First-principles data

β-erbium disilicate / HSE06 / V/N 12.8 Å3/atom [expt.: Er2Si2O7 (P21/c): volume 12.69 Å³/atom (diffraction)]
ZnGa2GeN4 (I-42m) / HSE06+D3 / V/N 11.1 Å3/atom
BiIrSe (P2$_1$3) / r2SCAN+rVV10 / V/N 21.1 Å3/atom
Cr$_8$Cu$_7$O$_{32}$Sn (P-1) / r2SCAN+U / V/N 12.2 Å3/atom
Cu$_4$O$_{32}$SW$_7$Y$_4$ (P1) / HSE06 / V/N 12.4 Å3/atom
potassium sulphite (K$_2$SO$_3$) (P-3m1) / HSE06 / V/N 18.2 Å3/atom
RbErTe2 (R-3m) / r2SCAN+rVV10 / V/N 36.0 Å3/atom
majindeite (Mg$_2$Mo$_3$O$_8$) / r2SCAN+U / V/N 11.0 Å3/atom [expt.: volume 10.93 Å³/atom (293 K, diffraction)]
Ba15Zr4Ti12SnO48 (R3m) / HSE06 / V/N 13.4 Å3/atom
body-centered cubic molybdenum / r²SCAN / V/N 15.7 Å3/atom [expt.: volume 15.57 Å³/atom (diffraction)]
B$_2$CCaRu$_2$ (I4/mmm) / r²SCAN / V/N 12.6 Å3/atom
Na2AgP (Cmcm) / r²SCAN / V/N 21.5 Å3/atom